Computed values

| formula | symmetry | case | functional | remark | result | lab value |
|---|---|---|---|---|---|---|
| LaCuZn2Si | Imm2 | - | SOGGA | - | density of states within about 0.4 eV of the Fermi energy 0.390 states/eV per atom | - |
| tetragonal Ca2Pd4SnGeSi2 | P4mm | 1 + 1 superlattice | HSE06 | - | density of states within about 0.4 eV of the Fermi energy 0.392 states/eV per atom | - |
| monoclinic intermetallic NbMoIr2Co4 | Pm | 1 + 1 superlattice | BEEF-vdW | - | density of states within about 0.4 eV of the Fermi energy 0.942 states/eV per atom | - |
| D03 Fe3Ga | - | - | AM05 | - | density of states within about 0.4 eV of the Fermi energy 0.978 states/eV per atom; degree of spin polarisation around E_F -27.10 %; max. atomic spin moment m_s 2.397 Bohr magnetons | ordered moment = 2.5 μB (for Fe) |
| monoclinic BaSiGe | P2/c | 2 + 2 superlattice | PBEsol | - | density of states within about 0.4 eV of the Fermi energy 0.281 states/eV per atom; Voigt–Reuss–Hill shear modulus 33.85 GPa; aggregate Young's modulus Y (VRH) 83.12 GPa; polycrystalline Poisson's ratio ν (Hill average) 0.228; longitudinal sound velocity v_l (polycrystalline) 4.353 km s⁻¹; polycrystalline shear wave velocity 2.584 km s⁻¹ | - |
| tetragonal Ag8InSbBi2 | P-4m2 | 1 + 1 superlattice | EV93 | - | density of states within about 0.4 eV of the Fermi energy 0.360 states/eV per atom | - |
| Hf2Zr2FeCoNi2 | Amm2 | 1 + 1 superlattice | r2SCAN | - | density of states within about 0.4 eV of the Fermi energy 0.798 states/eV per atom | - |
| tetragonal SrCaMg4In2O2 | P4/mmm | 2 + 2 superlattice | r2SCAN | - | density of states within about 0.4 eV of the Fermi energy 0.298 states/eV per atom | - |
| cubic lutetium indium carbide (Lu3InC) | Pm-3m | - | WC | doubtful: the average over energy may be far from the value at the Fermi level itself, and can even change the other way | density of states within about 0.4 eV of the Fermi energy 0.283 states/eV per atom | - |
| CsCl-type RhIn | Pm-3m | - | PBEsol | - | density of states within about 0.4 eV of the Fermi energy 0.509 states/eV per atom | - |
| orthorhombic CsKTlGaPb2 | Pmm2 | 1 + 1 superlattice | r2SCAN | - | density of states within about 0.4 eV of the Fermi energy 0.318 states/eV per atom | - |
| Pt5Sn | Cmmm | - | HSE06 | - | density of states within about 0.4 eV of the Fermi energy 0.604 states/eV per atom | - |
| HfZrNi2Au2Si4 | P-4m2 | 1 + 1 superlattice | r2SCAN | - | density of states within about 0.4 eV of the Fermi energy 0.347 states/eV per atom | - |
| trigonal intermetallic HfZrCu2Ga2 | P-3m1 | 1 + 1 superlattice | r2SCAN+SOC | - | density of states within about 0.4 eV of the Fermi energy 0.599 states/eV per atom | - |
| orthorhombic intermetallic HfPtCo2Ni2 | Imm2 | 1 + 1 superlattice | PBEsol | - | density of states within about 0.4 eV of the Fermi energy 1.249 states/eV per atom; degree of spin polarisation around E_F -50.98 %; max. atomic spin moment m_s 1.305 Bohr magnetons | - |
| tetragonal Ti2CO | P4/mmm | - | HSE06 | - | density of states within about 0.4 eV of the Fermi energy 0.349 states/eV per atom | - |